Calculated properties

Compound  Symmetry  System  Theory  Remark  Result  expt.
TiZr3O(211)  Pm-3m  -  r2SCAN+rVV10  -  E_surf 2.17 J m⁻²  -
Ta4Ti4Sc17C21  P-1  -  r²SCAN  the magnetic order is undecided  site magnetic moment (max.) 0.04 Bohr magnetons; volume magnetization μ0M 0.02 T; absolute DOS spin polarization at EF 75 %  -
Sr3Mg4ON4  C2/m  -  DD-r2SCANH with spin-orbit coupling  -  theoretical energy gap 3.67 eV  -
SnRa4As4  P4_2/nmc  -  r2SCAN+rVV10  -  E_f -1.07 eV/atom  -
cubic Cu3N  -  -  r²SCAN  -  V/N 13.6 Å3/atom  volume 13.87 Å³/atom (diffraction)
Ca3MgCdO5  P3m1  -  r²SCAN  -  magnetization M 0.00 Bohr magnetons per atom  -
Mg2SnTe2I2  P-3m1  -  r2SCAN+rVV10  -  magnetization M 0.00 Bohr magnetons per atom  -
Zn3Se4H2  Fdd2  -  r2SCAN+rVV10  -  V/N 21.4 Å3/atom  -
AlZn2LiS4  Pmn2_1  -  HSE06  -  magnetization M 0.00 Bohr magnetons per atom  -
Be2HfC2  P-3m1  interstitial hydrogen  r²SCAN  -  binding energy (BE) of one additional H atom -1.26 eV; volume occupied by a single inserted H atom 2.2 Å^3; change in total magnetization of the cell upon insertion of one H atom 0.00 Bohr magnetons  -
Sn2TaSc2N2(0001)  P-6m2  -  r²SCAN  -  E_surf 0.62 J m⁻²  -
Al2Ru  I4/mmm  -  r²SCAN  -  elastic shear modulus 139 GPa; elastic modulus (E) 333 GPa  -